Computed values

Al2PSb (P-4m2) (+2.4% uniaxial strain along [110], other dimensions held) was studied in GW (G0W0@PBE), where its computed band gap equals 1.2 eV.
Within DFT (r2SCAN), In1 N2 Zr1 (P4/mmm) (1 + 1 superlattice) is found to have a computed band gap of 0.0 eV.
Within DFT-LDA, Ga1 N2 Sc1 (R-3m) (at 4 GPa) is found to have a computed band gap of 1.3 eV.
antifluorite Li₂Te was studied in GW (G0W0@LDA), where its computed band gap equals 3.6 eV.
Within PBE+D3(BJ), antifluorite Na₂Se (+1% biaxial strain in the (111) plane) is found to have a computed band gap of 2.1 eV.
B6 Ti2 Zr1 (R-3m) was studied in DFT (r2SCAN), where its computed band gap equals 0.0 eV.
Measurements on InN (F-43m) find a band gap of 0.61 eV (zincblende, direct). InN (F-43m) was studied in DFT (PBE), where its computed band gap equals 0.0 eV.
Within B3LYP, Cl1 Cs1 O3 (R3m) (on the lattice of RbO3Cl) is found to have a computed band gap of 7.1 eV.
As measured, ScCu (Pm-3m) has a band gap of 0 eV (CsCl type, a metal, no gap). Within DFT-LDA, B2 ScCu is found to have a computed band gap of 0.0 eV.
In experiments on unstrained LaAl2Ge2 (P-3m1), the band gap is 0 eV (a metal, no gap). LaAl2Ge2 (P-3m1) (+2% uniaxial strain along [0001], other dimensions held) was studied in DFT (r2SCAN), where its computed band gap equals 0.0 eV.
Experiment gives Cd0.5Zn0.5S0.5Se0.5 (wurtzite, P63mc) a band gap of 2.45 eV (film, 300 K, optical transmission). Cd1 S1 Se1 Zn1 (P3m1) was studied in DFT (PBE), where its computed band gap equals 1.3 eV.
Experimentally, InGaP2 (phase not stated) has a band gap of 1.83 eV (p-type). Within GW (G0W0@PBE), CuAu-ordered InGaP₂ (P-4m2) (+1% biaxial strain in the (001) plane) is found to have a computed band gap of 1.6 eV.
Experimentally, unstrained LaS (Fm-3m) has a band gap of 0 eV (a metal, no gap). rocksalt LaS (Fm-3m) (+1% biaxial strain in the (001) plane) was studied in DFT (r2SCAN), where its computed band gap equals 0.0 eV.
Within MS2, Bi1 In2 (Fm-3m) is found to have a computed band gap of 0.0 eV.
Ge1 Hf1 Ni1 (F-43m) (-3.6% biaxial strain in the (001) plane) was studied in WC, where its computed band gap equals 0.5 eV.
Lu1 Ni1 Sb1 (F-43m) (on the lattice of ScNiSb) was studied in DFT (PBEsol), where its computed band gap equals 0.2 eV.